With PBE+D3(BJ), we obtain for a Sb atom occupying a Sn lattice site in ordered Sn0.375Si0.125Ge0.5 [No. 215] (1-in-12 replacement) (remark: doubtful) an electronic DOS in a window of about ±0.4 eV centered on the Fermi energy of 0.141 states/eV per atom. Calculations on a (100) slab of MgNb2O6 [No. 113] (4.8 Å slab) with PBEsol (remark: doubtful: it includes the strain energy of another functional's geometry) yield a specific surface energy of 0.96 J m-2. With r2SCAN, we obtain for a neutral Sb interstitial in In2PSb [P-4m2] (32-atom cell) (remark: doubtful) a net magnetic moment of the simulation cell (spin only) of 1 μ_B. With PBEsol, we obtain for SnPb3Te4 [No. 160] a length of lattice vector a of 9.042 Å and a c lattice constant of 11.07 Å. With PBEsol, we obtain for a (110) slab of Ru2PtNi [No. 47] (6.5 Å slab) an electronic DOS in a window of about ±0.2 eV centered on the Fermi energy of 1.486 states/eV per atom. Calculations on Cs2SnPbI6 [P4/m] with PET-MAD-S 1.6 (machine-learned potential) yield a mean atomic volume of 48.4 Å3/atom. Calculations on B2 CoFe [No. 221] with PBEsol yield a length of lattice vector a of 2.810 Å, a mass density of 8.594 g/cm3, a mean NN distance of 2.433 Å and an average distance d_avg from Fe to the 8 nearest atoms of 2.433 Å. Experimentally, CoFe (Pm-3m) has a = 2.85 Å (B2, 298 K) and a density of 8.2 g/cm³ (wairauite). With PBE, we obtain for a (11-20) slab of ordered In0.5Ga0.5Sb [No. 156] (8.9 Å slab) an ionisation energy of 4.60 eV. With PBE+D3(BJ), we obtain for a two-dimensional crystal of ordered MoTe0.5S1.5 [No. 8] (number of layers: 1) a calculated lowest direct band-gap energy E_dir of 1.500 eV. Calculations on a (010) slab of YTaO4 [No. 13] (16.1 Å slab) with PBEsol (remark: doubtful: it includes the strain energy of another functional's geometry) yield a specific surface energy of 0.81 J m-2. Calculations on YCo3Ni2 [No. 65] with PBE (remark: doubtful: it includes the strain energy of another functional's geometry) yield a formation energy per atom of -0.15 eV per atom. Calculations on a (11-20) slab of GeSiCSn [No. 156] (7.5 Å slab) with PBE+rVV10L (remark: doubtful: it includes the strain energy of another functional's geometry) yield a specific surface energy of 0.94 J m-2. Calculations on PdPtTe2 [No. 160] with PBE+D3(BJ) yield an electronic DOS in a window of about ±0.4 eV centered on the Fermi energy of 0.480 states/eV per atom. With MEAM (force field), we obtain for a (11-20) slab of hexagonal close-packed Y (7.2 Å slab) a specific surface energy of 1.56 J m-2. With HSE06, we obtain for a (001) slab of TiO2-II (9.8 Å slab) a calculated lowest direct band-gap energy E_dir of 4.057 eV. In the lab, bulk TiO2 (anatase, I41/amd) shows a smallest direct gap of 3.98 eV (experiment quoted from earlier work). With HSE06@PBE, we obtain for a two-dimensional crystal of GaS [No. 160] (number of layers: 1) an electron affinity χ of 3.48 eV. Calculations on ordered Al0.25In0.75 [No. 221] with PET-MAD-S 1.6 (machine-learned potential) yield a mean atomic volume of 23.5 Å3/atom. Calculations on a (111) slab of Tl2SnCl6 [No. 225] (5.9 Å slab) with HSE06@PBE yield a calculated VBM–CBM gap of 3.91 eV. Calculations on PbSn2O3 [Pmmn] with rev-vdW-DF2 yield a length of lattice vector a of 3.948 Å, a cell length b of 11.53 Å, a c lattice constant of 4.948 Å, a mass density of 7.264 g/cm3, a mean NN distance of 2.224 Å and a mean layer spacing of 4.948 Å. Calculations on half-Heusler ScNiSb [F-43m] with LDA yield a calculated VBM–CBM gap of 0.32 eV. As measured, it has a band gap of 0.38 eV (Arrhenius fit of resistivity). Calculations on a neutral Sb vacancy in AlBNSb [R3m] (28-atom cell, from the pure elements) with r²SCAN+rVV10 (remark: doubtful: it includes the strain energy of another functional's geometry) yield an energy of formation of 1.09 eV. With r²SCAN+D3(BJ), we obtain for NaCl-type BaO (remark: doubtful: it includes the strain energy of another functional's geometry) a formation energy per atom of -2.76 eV per atom. Experiment gives it a formation enthalpy of -553.5 kJ/mol, or -2.868 eV/atom (NaCl type, 298 K). With PBEsol, we obtain for a neutral Zn antisite on the Mg site (site 1 of 2) in ordered Mg0.75Zn0.25O [No. 12] (simulation box of 32 atoms) an average displacement of first-nearest-neighbor atoms away from the defect site of 0.026 Å and a largest host-atom relaxation distance of 0.029 Å. With PBE, we obtain for CdSnP2 [No. 160] an electronic DOS in a window of about ±0.2 eV centered on the Fermi energy of 0.142 states/eV per atom. With HSE06@PBE, we obtain for a (11-20) slab of 2H-GaP (11.6 Å slab) a calculated lowest direct band-gap energy E_dir of 2.461 eV. When GaP (P63mc) is measured, the band gap is 2.19 eV (nanostructure, film, 10 K, photoluminescence excitation). With r2SCAN, we obtain for a sheet of GeSb2Te4 [R3m] (1 layer) (remark: doubtful) an electron affinity χ of 4.68 eV. With r2SCAN, we obtain for a (010) slab of ordered Hf0.5Zr0.5Si [No. 26] (15.7 Å slab) an electronic DOS in a window of about ±0.2 eV centered on the Fermi energy of 0.528 states/eV per atom. With PBEsol, we obtain for a (11-20) slab of Si3CGe2 [No. 156] (7.3 Å slab) a mean NN distance of 2.142 Å, a height difference between the highest and lowest nuclei in the film of 6.842 Å and a shortest interatomic contact of 1.822 Å. With TPSS, we obtain for Mo2Cr2CN3 [P3m1] an electronic DOS in a window of about ±0.4 eV centered on the Fermi energy of 0.497 states/eV per atom. With r2SCAN, we obtain for a (100) slab of TaTiSi2 [No. 65] (8.9 Å slab) (remark: doubtful) an electronic DOS in a window of about ±0.2 eV centered on the Fermi energy of 0.712 states/eV per atom. Calculations on PbSnI6 [No. 146] with PBE+D3(BJ) yield a lowest optical-branch frequency at the BZ center (negative for an imaginary mode) of 28.95 1/cm. With PBEsol, we obtain for RuWO5 [No. 38] a mean atomic volume of 12.8 Å3/atom.